{"compound": "As1 Be1 Ca2 P1", "space_group": "#36", "method": "r2SCAN+rVV10", "E_form [eV per atom]": -1.1}
{"compound": "Cd1 Se4 Zn3", "space_group": "#121", "method": "DD-RSH-CAM with spin-orbit coupling", "computed Eg [eV]": 2.6, "experimental value": "Cd1 Se4 Zn3 (alloy, F-43m): band gap 2.46 eV (film, 15 K, photoluminescence)"}
{"compound": "Gd3 O12 Y5", "space_group": "#1", "method": "HSE06", "computed Eg [eV]": 5.4}
{"compound": "AgCdGaTe3", "space_group": "Cm", "method": "QSGW", "computed Eg [eV]": 1.1}
{"compound": "Ba3 N1 Sb1", "space_group": "#74", "system": "no spin", "method": "r2SCAN", "average volume per atom [Å^3/atom]": 34}
{"compound": "F6 Ga1 Rh1", "space_group": "#148", "method": "r2SCAN", "Debye sound velocity [km/s]": 3.01, "maximum sound velocity over all directions [km/s]": 6.02, "minimum sound velocity over all directions [km/s]": 2.13, "acoustic impedance Z (polycrystal) [MRayl]": 23.9, "Cahill–Watson–Pohl κL,min at T = 300 K [W/(m K)]": 1.02}
{"compound": "alpha-SrSiO3", "space_group": "C2/c", "system": "interstitial P", "method": "the study of a defect (r2SCAN, against HSE06's band edges)", "formation energy of the defect with the Fermi level at mid-gap, under growth conditions that favour it [eV]": 3.85, "ΔEf of the interstitial (EF at mid-gap, μ of the pure element) [eV]": 3.85}
{"compound": "RaSrO2", "space_group": "R-3m", "method": "r2SCAN", "computed Eg [eV]": 2.9}
{"compound": "Ge1 Hg2 Te4", "space_group": "#82", "system": "(101) face", "method": "r2SCAN+rVV10", "remark": "may be polar", "surface energy [J/m^2]": 0.4}
{"compound": "K1 Pd3 Te4", "space_group": "#42", "method": "r2SCAN+rVV10", "average volume per atom [Å^3/atom]": 29}
{"compound": "La1 Ni1 O6 Te1", "space_group": "#5", "method": "r2SCAN", "bulk modulus B0 [GPa]": 144}
{"compound": "columbite-type MgV2O6", "system": "(310) face", "method": "r2SCAN", "surface energy [J/m^2]": 0.7}